First-principles data

formula & space group & system & theory & remark & result & measured \\
\hline
ilmenite-type SnZnO$_3$ & - & - & r2SCAN & - & total magnetic moment per atom 0.00 μB per atom & - \\
Hf$_5$ScMg$_6$N$_{12}$ & P2/m, No. 10 & - & LDA & - & mean atomic volume 10.8 Å^3/atom & - \\
CuGeSiO5 & P21/m & - & r2SCAN+U+rVV10 & - & E$_f$ -2.02 eV/atom & - \\
ScSr$_2$O$_3$F & P4/nmm, No. 129 & - & HSE06 & - & calculated smallest direct band-gap energy E$_g$,dir 5.50 eV; calculated band gap in the presence of spin-orbit coupling 5.22 eV & ScSr2O3F (K2MgF4-type layered perovskite, I4/mmm): band gap 5.38 eV (powder, diffuse reflectance spectroscopy) \\
BaLa3Al4O12 & Im-3m & - & r2SCAN & - & calculated density 6.38 g/cm³; decomposition energy ΔE$_d$ (compound minus competing phases) 55 meV per atom; atomisation energy per atom 6.51 eV/atom; total DOS at the Fermi energy 0.43 per eV per atom & - \\
Pd$_4$CaBaSi$_4$ & C2, No. 5 & - & r2SCAN & - & total magnetic moment per atom 0.00 μB per atom & - \\
Ba3NbVO7(O2) & P1 & - & HSE06 & - & calculated smallest direct band-gap energy E$_g$,dir 5.11 eV; calculated band gap in the presence of spin-orbit coupling 5.10 eV & - \\
Ni4N & Pm-3m & (111) surface & r2SCAN & - & surface energy 1.86 J/m^2 & - \\
PaCa$_2$N$_3$ (111) surface & Cmcm, No. 63 & - & r2SCAN & perhaps lowered by a distortion & surface energy 0.71 J/m^2 & - \\
low-temperature phase BiMn & P6$_3$/mmc, No. 194 & - & r2SCAN & - & total magnetic moment per atom 1.98 μB per atom & saturation moment per atom 1.92 μB (NiAs type, low-temperature phase) \\
Sr2AuO3 & C2/m & (11-2) surface & r2SCAN & - & IP 4.45 eV & - \\
Sn$_5$Ge & P4$_2$/n, No. 86 & - & HSE06 & - & calculated smallest direct band-gap energy E$_g$,dir 0.16 eV; calculated band gap in the presence of spin-orbit coupling 0.00 eV & - \\